How well do first-principles methods describe scheelite ScVO4?

Highest zone-center phonon (calculated without LO-TO splitting)
- calculated, r2SCAN: 838.9 cm⁻¹
- calculated, r2SCAN+D3(BJ): 844.2 cm⁻¹
- calculated, SevenNet-0 (machine-learned potential): 781 cm⁻¹
- calculated, PET-MAD-S 1.6 (machine-learned potential): 813.5 cm⁻¹
- calculated, vdW-DF3-opt1: 822.3 cm⁻¹
- calculated, HISS: 900.3 cm⁻¹
- calculated, HSEsol: 880.6 cm⁻¹
- calculated, PET-OMAD-S (machine-learned potential): 810.8 cm⁻¹
- calculated, HSE06: 868.3 cm⁻¹
- calculated, PBEsol: 822.1 cm⁻¹
- experiment: 826.1 cm⁻¹ (powder, Raman)